First-principles data

Q: What does r²SCAN give for C54 TiSi2 (space group Fddd)?
A: The line resistivity at 8 nm linewidth and 300 K (square cross-section, r2SCAN with any spin-orbit coupling correction) is 22.4 micro-ohm cm, the Drude relaxation time at room temperature (r2SCAN, with any spin-orbit correction) is 15.5 fs, the phonon-limited resistivity at 77 K from the Ziman formula (r2SCAN, including any spin-orbit correction) is 0.73 micro-ohm cm, the Drude plasma energy at the r2SCAN level, with any correction for the spin-orbit interaction is 5.32 eV, the r2SCAN phonon-limited temperature coefficient of resistivity α at room temperature with any correction for spin-orbit coupling is 0.424 % per K and the r2SCAN electrical resistivity anisotropy ratio (max/min, including any SOC correction) is 1.13.

Task: estimate the r²SCAN result for monoclinic Rh2Y2Ge (space group C2/c).
Answer: line resistivity at 8 nm linewidth and 300 K (square cross-section, r2SCAN with any spin-orbit coupling correction) 78.8 micro-ohm cm, Drude relaxation time at room temperature (r2SCAN, with any spin-orbit correction) 5.6 fs, phonon-limited resistivity at 77 K from the Ziman formula (r2SCAN, including any spin-orbit correction) 18.42 micro-ohm cm, Drude plasma energy at the r2SCAN level, with any correction for the spin-orbit interaction 3.02 eV, r2SCAN phonon-limited temperature coefficient of resistivity α at room temperature with any correction for spin-orbit coupling 0.348 % per K and maximum-to-minimum directional resistivity ratio 3.00

Q: What does r²SCAN give for orthorhombic MoNbB3 (space group Cmcm)?
A: The line resistivity at 8 nm linewidth and 300 K (square cross-section, r2SCAN with any spin-orbit coupling correction) is 22.0 micro-ohm cm, the Drude relaxation time at room temperature (r2SCAN, with any spin-orbit correction) is 8.5 fs, the phonon-limited electrical resistivity at 77 K from the Ziman formula is 1.90 micro-ohm cm, the Drude plasma energy at the r2SCAN level, with any correction for the spin-orbit interaction is 5.37 eV, the r2SCAN phonon-limited temperature coefficient of resistivity α at room temperature with any correction for spin-orbit coupling is 0.422 % per K and the r2SCAN electrical resistivity anisotropy ratio (max/min, including any SOC correction) is 2.90.

Task: estimate the r²SCAN result for monoclinic Ti6C5 (space group C2/m).
Answer: line resistivity at 8 nm linewidth and 300 K (square cross-section, r2SCAN with any spin-orbit coupling correction) 28.6 micro-ohm cm, Drude relaxation time at room temperature (r2SCAN, with any spin-orbit correction) 25.2 fs, phonon-limited resistivity at 77 K from the Ziman formula (r2SCAN, including any spin-orbit correction) 0.55 micro-ohm cm, Drude plasma energy at the r2SCAN level, with any correction for the spin-orbit interaction 3.46 eV, r2SCAN phonon-limited temperature coefficient of resistivity α at room temperature with any correction for spin-orbit coupling 0.543 % per K and maximum-to-minimum directional resistivity ratio 1.35

Task: estimate the r²SCAN result for Ti2SiN (space group P63/mmc).
Answer: line resistivity at 8 nm linewidth and 300 K (square cross-section, r2SCAN with any spin-orbit coupling correction) 17.5 micro-ohm cm, Drude relaxation time at room temperature (r2SCAN, with any spin-orbit correction) 15.4 fs, phonon-limited resistivity at 77 K from the Ziman formula (r2SCAN, including any spin-orbit correction) 1.14 micro-ohm cm, Drude plasma energy at the r2SCAN level, with any correction for the spin-orbit interaction 4.94 eV, relative temperature coefficient of the electron-phonon resistivity, d(ln ρ)/dT, at room temperature 0.434 % per K and r2SCAN electrical resistivity anisotropy ratio (max/min, including any SOC correction) 4.53

Q: What does r²SCAN give for tetragonal Pd12ZrY3 (space group P4/mmm)?
A: The line resistivity at 8 nm linewidth and 300 K (square cross-section, r2SCAN with any spin-orbit coupling correction) is 18.4 micro-ohm cm, the electron momentum relaxation time at room temperature (Drude model) is 36.3 fs, the phonon-limited resistivity at 77 K from the Ziman formula (r2SCAN, including any spin-orbit correction) is 1.42 micro-ohm cm, the plasma energy ħω_p (r2SCAN) is 3.98 eV, the r2SCAN phonon-limited temperature coefficient of resistivity α at room temperature with any correction for spin-orbit coupling is 0.356 % per K and the r2SCAN electrical resistivity anisotropy ratio (max/min, including any SOC correction) is 1.00.

Q: What does r²SCAN give for orthorhombic Ag4Ca2Sr (space group Immm)?
A: The line resistivity at 8 nm linewidth and 300 K (square cross-section, r2SCAN with any spin-orbit coupling correction) is 22.1 micro-ohm cm, the Drude relaxation time at room temperature (r2SCAN, with any spin-orbit correction) is 18.8 fs, the phonon-limited resistivity at 77 K from the Ziman formula (r2SCAN, including any spin-orbit correction) is 2.97 micro-ohm cm, the Drude plasma energy at the r2SCAN level, with any correction for the spin-orbit interaction is 4.34 eV, the r2SCAN phonon-limited temperature coefficient of resistivity α at room temperature with any correction for spin-orbit coupling is 0.343 % per K and the maximum-to-minimum directional resistivity ratio is 2.09.

Task: estimate the r²SCAN result for tetragonal Al4Mg8Ca (space group I4/mmm).
Answer: line resistivity at 8 nm linewidth and 300 K (square cross-section, r2SCAN with any spin-orbit coupling correction) 17.8 micro-ohm cm, Drude relaxation time at room temperature (r2SCAN, with any spin-orbit correction) 13.1 fs, phonon-limited resistivity at 77 K from the Ziman formula (r2SCAN, including any spin-orbit correction) 1.87 micro-ohm cm, Drude plasma energy at the r2SCAN level, with any correction for the spin-orbit interaction 5.11 eV, r2SCAN phonon-limited temperature coefficient of resistivity α at room temperature with any correction for spin-orbit coupling 0.376 % per K and r2SCAN electrical resistivity anisotropy ratio (max/min, including any SOC correction) 1.96

Task: estimate the r²SCAN result for orthorhombic Pd5La (space group Cmmm).
Answer: line resistivity at 8 nm linewidth and 300 K (square cross-section, r2SCAN with any spin-orbit coupling correction) 35.6 micro-ohm cm, Drude relaxation time at room temperature (r2SCAN, with any spin-orbit correction) 30.2 fs, phonon-limited resistivity at 77 K from the Ziman formula (r2SCAN, including any spin-orbit correction) 2.23 micro-ohm cm, Drude plasma energy at the r2SCAN level, with any correction for the spin-orbit interaction 3.79 eV, r2SCAN phonon-limited temperature coefficient of resistivity α at room temperature with any correction for spin-orbit coupling 0.347 % per K and maximum-to-minimum directional resistivity ratio 1.11

Task: estimate the r²SCAN result for Sc6CN2 (space group C2/m).
Answer: line resistivity at 8 nm linewidth and 300 K (square cross-section, r2SCAN with any spin-orbit coupling correction) 31.0 micro-ohm cm, Drude relaxation time at room temperature (r2SCAN, with any spin-orbit correction) 19.0 fs, phonon-limited resistivity at 77 K from the Ziman formula (r2SCAN, including any spin-orbit correction) 1.95 micro-ohm cm, plasma energy ħω_p (r2SCAN) 2.85 eV, r2SCAN phonon-limited temperature coefficient of resistivity α at room temperature with any correction for spin-orbit coupling 0.446 % per K and r2SCAN electrical resistivity anisotropy ratio (max/min, including any SOC correction) 5.99

Q: What does r²SCAN give for orthorhombic In2Sc (space group Cmmm)?
A: The line resistivity at 8 nm linewidth and 300 K (square cross-section, r2SCAN with any spin-orbit coupling correction) is 29.9 micro-ohm cm, the Drude relaxation time at room temperature (r2SCAN, with any spin-orbit correction) is 14.1 fs, the phonon-limited electrical resistivity at 77 K from the Ziman formula is 3.20 micro-ohm cm, the Drude plasma energy at the r2SCAN level, with any correction for the spin-orbit interaction is 4.28 eV, the r2SCAN phonon-limited temperature coefficient of resistivity α at room temperature with any correction for spin-orbit coupling is 0.357 % per K and the r2SCAN electrical resistivity anisotropy ratio (max/min, including any SOC correction) is 1.81.

Q: What does r²SCAN give for monoclinic Ti4LiN5 (space group C2/m)?
A: The line resistivity at 8 nm linewidth and 300 K (square cross-section, r2SCAN with any spin-orbit coupling correction) is 47.9 micro-ohm cm, the Drude relaxation time at room temperature (r2SCAN, with any spin-orbit correction) is 8.1 fs, the phonon-limited resistivity at 77 K from the Ziman formula (r2SCAN, including any spin-orbit correction) is 1.77 micro-ohm cm, the Drude plasma energy at the r2SCAN level, with any correction for the spin-orbit interaction is 4.36 eV, the r2SCAN phonon-limited temperature coefficient of resistivity α at room temperature with any correction for spin-orbit coupling is 0.473 % per K and the r2SCAN electrical resistivity anisotropy ratio (max/min, including any SOC correction) is 1.20.

Task: estimate the r²SCAN result for tetragonal InNi2Y2 (space group P4/mbm).
Answer: line resistivity at 8 nm linewidth and 300 K (square cross-section, r2SCAN with any spin-orbit coupling correction) 32.4 micro-ohm cm, Drude relaxation time at room temperature (r2SCAN, with any spin-orbit correction) 10.0 fs, phonon-limited resistivity at 77 K from the Ziman formula (r2SCAN, including any spin-orbit correction) 6.30 micro-ohm cm, Drude plasma energy at the r2SCAN level, with any correction for the spin-orbit interaction 3.78 eV, r2SCAN phonon-limited temperature coefficient of resistivity α at room temperature with any correction for spin-orbit coupling 0.351 % per K and r2SCAN electrical resistivity anisotropy ratio (max/min, including any SOC correction) 1.58

Q: What does r²SCAN give for Sc3GaO (space group Pm-3m)?
A: The line resistivity at 8 nm linewidth and 300 K (square cross-section, r2SCAN with any spin-orbit coupling correction) is 49.3 micro-ohm cm, the Drude relaxation time at room temperature (r2SCAN, with any spin-orbit correction) is 11.3 fs, the phonon-limited resistivity at 77 K from the Ziman formula (r2SCAN, including any spin-orbit correction) is 3.46 micro-ohm cm, the Drude plasma energy at the r2SCAN level, with any correction for the spin-orbit interaction is 3.64 eV, the relative temperature coefficient of the electron-phonon resistivity, d(ln ρ)/dT, at room temperature is 0.396 % per K and the r2SCAN electrical resistivity anisotropy ratio (max/min, including any SOC correction) is 1.00.

Q: What does r²SCAN give for rock-salt ZrN (space group Fm-3m)?
A: The line resistivity at 8 nm linewidth and 300 K (square cross-section, r2SCAN with any spin-orbit coupling correction) is 20.8 micro-ohm cm, the Drude relaxation time at room temperature (r2SCAN, with any spin-orbit correction) is 4.3 fs, the phonon-limited electrical resistivity at 77 K from the Ziman formula is 1.39 micro-ohm cm, the Drude plasma energy at the r2SCAN level, with any correction for the spin-orbit interaction is 8.90 eV, the r2SCAN phonon-limited temperature coefficient of resistivity α at room temperature with any correction for spin-orbit coupling is 0.421 % per K and the r2SCAN electrical resistivity anisotropy ratio (max/min, including any SOC correction) is 1.00.

Task: estimate the r²SCAN result for LaPdIn2 (space group Cmcm).
Answer: line resistivity at 8 nm linewidth and 300 K (square cross-section, r2SCAN with any spin-orbit coupling correction) 87.0 micro-ohm cm, Drude relaxation time at room temperature (r2SCAN, with any spin-orbit correction) 5.8 fs, phonon-limited resistivity at 77 K from the Ziman formula (r2SCAN, including any spin-orbit correction) 16.77 micro-ohm cm, Drude plasma energy at the r2SCAN level, with any correction for the spin-orbit interaction 3.27 eV, r2SCAN phonon-limited temperature coefficient of resistivity α at room temperature with any correction for spin-orbit coupling 0.343 % per K and r2SCAN electrical resistivity anisotropy ratio (max/min, including any SOC correction) 1.18

Task: estimate the r²SCAN result for hexagonal SrGa2 (strontium digallide) (space group P6/mmm).
Answer: line resistivity at 8 nm linewidth and 300 K (square cross-section, r2SCAN with any spin-orbit coupling correction) 39.1 micro-ohm cm, Drude relaxation time at room temperature (r2SCAN, with any spin-orbit correction) 11.7 fs, phonon-limited resistivity at 77 K from the Ziman formula (r2SCAN, including any spin-orbit correction) 4.95 micro-ohm cm, Drude plasma energy at the r2SCAN level, with any correction for the spin-orbit interaction 3.89 eV, r2SCAN phonon-limited temperature coefficient of resistivity α at room temperature with any correction for spin-orbit coupling 0.354 % per K and maximum-to-minimum directional resistivity ratio 2.44

Q: What does r²SCAN give for rock-salt yttrium monosulphide?
A: The line resistivity at 8 nm linewidth and 300 K (square cross-section, r2SCAN with any spin-orbit coupling correction) is 32.3 micro-ohm cm, the Drude relaxation time at room temperature (r2SCAN, with any spin-orbit correction) is 4.4 fs, the phonon-limited resistivity at 77 K from the Ziman formula (r2SCAN, including any spin-orbit correction) is 4.20 micro-ohm cm, the Drude plasma energy at the r2SCAN level, with any correction for the spin-orbit interaction is 6.89 eV, the r2SCAN phonon-limited temperature coefficient of resistivity α at room temperature with any correction for spin-orbit coupling is 0.356 % per K and the r2SCAN electrical resistivity anisotropy ratio (max/min, including any SOC correction) is 1.00.

Task: estimate the r²SCAN result for MoN (space group P63/mmc).
Answer: line resistivity at 8 nm linewidth and 300 K (square cross-section, r2SCAN with any spin-orbit coupling correction) 19.3 micro-ohm cm, Drude relaxation time at room temperature (r2SCAN, with any spin-orbit correction) 5.6 fs, phonon-limited electrical resistivity at 77 K from the Ziman formula 2.17 micro-ohm cm, Drude plasma energy at the r2SCAN level, with any correction for the spin-orbit interaction 6.83 eV, r2SCAN phonon-limited temperature coefficient of resistivity α at room temperature with any correction for spin-orbit coupling 0.406 % per K and r2SCAN electrical resistivity anisotropy ratio (max/min, including any SOC correction) 4.13

Task: estimate the r²SCAN result for δ′-niobium(III) nitride (space group P63/mmc).
Answer: line resistivity at 8 nm linewidth and 300 K (square cross-section, r2SCAN with any spin-orbit coupling correction) 31.4 micro-ohm cm, electron momentum relaxation time at room temperature (Drude model) 28.5 fs, phonon-limited resistivity at 77 K from the Ziman formula (r2SCAN, including any spin-orbit correction) 1.26 micro-ohm cm, plasma energy ħω_p (r2SCAN) 3.10 eV, r2SCAN phonon-limited temperature coefficient of resistivity α at room temperature with any correction for spin-orbit coupling 0.457 % per K and r2SCAN electrical resistivity anisotropy ratio (max/min, including any SOC correction) 1.27
In experiments on NbN (Fm-3m), the plasma energy is 9.15 eV (film, Drude-Lorentz fit to a published dielectric function).

Task: estimate the r²SCAN result for α-V3S.
Answer: line resistivity at 8 nm linewidth and 300 K (square cross-section, r2SCAN with any spin-orbit coupling correction) 140.1 micro-ohm cm, electron momentum relaxation time at room temperature (Drude model) 6.91 fs, phonon-limited resistivity at 77 K from the Ziman formula (r2SCAN, including any spin-orbit correction) 19.51 micro-ohm cm, plasma energy ħω_p (r2SCAN) 1.95 eV, r2SCAN phonon-limited temperature coefficient of resistivity α at room temperature with any correction for spin-orbit coupling 0.392 % per K and r2SCAN electrical resistivity anisotropy ratio (max/min, including any SOC correction) 1.91

Task: estimate the r²SCAN result for LaCo2B2 (space group I4/mmm).
Answer: line resistivity at 8 nm linewidth and 300 K (square cross-section, r2SCAN with any spin-orbit coupling correction) 30.9 micro-ohm cm, Drude relaxation time at room temperature (r2SCAN, with any spin-orbit correction) 14.5 fs, phonon-limited electrical resistivity at 77 K from the Ziman formula 2.89 micro-ohm cm, Drude plasma energy at the r2SCAN level, with any correction for the spin-orbit interaction 3.82 eV, r2SCAN phonon-limited temperature coefficient of resistivity α at room temperature with any correction for spin-orbit coupling 0.420 % per K and r2SCAN electrical resistivity anisotropy ratio (max/min, including any SOC correction) 1.40

Q: What does r²SCAN give for tetragonal Ru2SiB2 (space group I4/mmm)?
A: The line resistivity at 8 nm linewidth and 300 K (square cross-section, r2SCAN with any spin-orbit coupling correction) is 99.7 micro-ohm cm, the Drude relaxation time at room temperature (r2SCAN, with any spin-orbit correction) is 18.5 fs, the phonon-limited resistivity at 77 K from the Ziman formula (r2SCAN, including any spin-orbit correction) is 2.77 micro-ohm cm, the Drude plasma energy at the r2SCAN level, with any correction for the spin-orbit interaction is 2.39 eV, the relative temperature coefficient of the electron-phonon resistivity, d(ln ρ)/dT, at room temperature is 0.447 % per K and the r2SCAN electrical resistivity anisotropy ratio (max/min, including any SOC correction) is 2.37.

Q: What does r²SCAN give for hexagonal AlCu2Dy (space group P63/mmc)?
A: The line resistivity at 8 nm linewidth and 300 K (square cross-section, r2SCAN with any spin-orbit coupling correction) is 27.5 micro-ohm cm, the Drude relaxation time at room temperature (r2SCAN, with any spin-orbit correction) is 9.3 fs, the phonon-limited resistivity at 77 K from the Ziman formula (r2SCAN, including any spin-orbit correction) is 3.65 micro-ohm cm, the Drude plasma energy at the r2SCAN level, with any correction for the spin-orbit interaction is 4.98 eV, the r2SCAN phonon-limited temperature coefficient of resistivity α at room temperature with any correction for spin-orbit coupling is 0.358 % per K and the r2SCAN electrical resistivity anisotropy ratio (max/min, including any SOC correction) is 1.97.

Q: What does r²SCAN give for tetragonal ZrMg2Sc3 (space group P4/mmm)?
A: The line resistivity at 8 nm linewidth and 300 K (square cross-section, r2SCAN with any spin-orbit coupling correction) is 46.5 micro-ohm cm, the Drude relaxation time at room temperature (r2SCAN, with any spin-orbit correction) is 10.7 fs, the phonon-limited electrical resistivity at 77 K from the Ziman formula is 7.03 micro-ohm cm, the Drude plasma energy at the r2SCAN level, with any correction for the spin-orbit interaction is 3.21 eV, the r2SCAN phonon-limited temperature coefficient of resistivity α at room temperature with any correction for spin-orbit coupling is 0.360 % per K and the r2SCAN electrical resistivity anisotropy ratio (max/min, including any SOC correction) is 2.36.

Task: estimate the r²SCAN result for cubic In3La (space group Pm-3m) (spin-orbit: if heavy).
Answer: line resistivity at 8 nm linewidth and 300 K (square cross-section, r2SCAN with any spin-orbit coupling correction) 34.0 micro-ohm cm and ρph(300 K) × density 134.8 μΩ cm g/cm³

Task: estimate the r²SCAN result for KBa2Nb3O9 (space group P-3m1).
Answer: line resistivity at 8 nm linewidth and 300 K (square cross-section, r2SCAN with any spin-orbit coupling correction) 39.0 micro-ohm cm, electron momentum relaxation time at room temperature (Drude model) 23.6 fs, phonon-limited resistivity at 77 K from the Ziman formula (r2SCAN, including any spin-orbit correction) 0.65 micro-ohm cm, plasma energy ħω_p (r2SCAN) 3.80 eV, r2SCAN phonon-limited temperature coefficient of resistivity α at room temperature with any correction for spin-orbit coupling 0.506 % per K and r2SCAN electrical resistivity anisotropy ratio (max/min, including any SOC correction) 1.06

Q: What does r²SCAN give for Ti2Si (space group I4/mcm)?
A: The line resistivity at 8 nm linewidth and 300 K (square cross-section, r2SCAN with any spin-orbit coupling correction) is 26.5 micro-ohm cm, the Drude relaxation time at room temperature (r2SCAN, with any spin-orbit correction) is 19.4 fs, the phonon-limited resistivity at 77 K from the Ziman formula (r2SCAN, including any spin-orbit correction) is 2.34 micro-ohm cm, the Drude plasma energy at the r2SCAN level, with any correction for the spin-orbit interaction is 3.14 eV, the r2SCAN phonon-limited temperature coefficient of resistivity α at room temperature with any correction for spin-orbit coupling is 0.398 % per K and the r2SCAN electrical resistivity anisotropy ratio (max/min, including any SOC correction) is 2.00.

Q: What does r²SCAN give for orthorhombic Zn2Cu3Ca (space group Cmmm) (spin-orbit: if heavy)?
A: The line resistivity at 8 nm linewidth and 300 K (square cross-section, r2SCAN with any spin-orbit coupling correction) is 12.1 micro-ohm cm.

Q: What does r²SCAN give for ZrNb2C3 (space group Immm)?
A: The line resistivity at 8 nm linewidth and 300 K (square cross-section, r2SCAN with any spin-orbit coupling correction) is 31.9 micro-ohm cm, the Drude relaxation time at room temperature (r2SCAN, with any spin-orbit correction) is 5.3 fs, the phonon-limited electrical resistivity at 77 K from the Ziman formula is 2.79 micro-ohm cm, the Drude plasma energy at the r2SCAN level, with any correction for the spin-orbit interaction is 6.11 eV, the r2SCAN phonon-limited temperature coefficient of resistivity α at room temperature with any correction for spin-orbit coupling is 0.424 % per K and the r2SCAN electrical resistivity anisotropy ratio (max/min, including any SOC correction) is 1.21.

Task: estimate the r²SCAN result for rock-salt LaO (space group Fm-3m).
Answer: line resistivity at 8 nm linewidth and 300 K (square cross-section, r2SCAN with any spin-orbit coupling correction) 41.0 micro-ohm cm, electron momentum relaxation time at room temperature (Drude model) 3.41 fs, phonon-limited resistivity at 77 K from the Ziman formula (r2SCAN, including any spin-orbit correction) 5.30 micro-ohm cm, plasma energy ħω_p (r2SCAN) 6.67 eV, r2SCAN phonon-limited temperature coefficient of resistivity α at room temperature with any correction for spin-orbit coupling 0.365 % per K and r2SCAN electrical resistivity anisotropy ratio (max/min, including any SOC correction) 1.00

Task: estimate the r²SCAN result for hexagonal Rh3LaGe2 (space group P63/mmc).
Answer: line resistivity at 8 nm linewidth and 300 K (square cross-section, r2SCAN with any spin-orbit coupling correction) 38.6 micro-ohm cm, Drude relaxation time at room temperature (r2SCAN, with any spin-orbit correction) 7.7 fs, phonon-limited resistivity at 77 K from the Ziman formula (r2SCAN, including any spin-orbit correction) 6.32 micro-ohm cm, plasma energy ħω_p (r2SCAN) 4.49 eV, r2SCAN phonon-limited temperature coefficient of resistivity α at room temperature with any correction for spin-orbit coupling 0.348 % per K and r2SCAN electrical resistivity anisotropy ratio (max/min, including any SOC correction) 2.25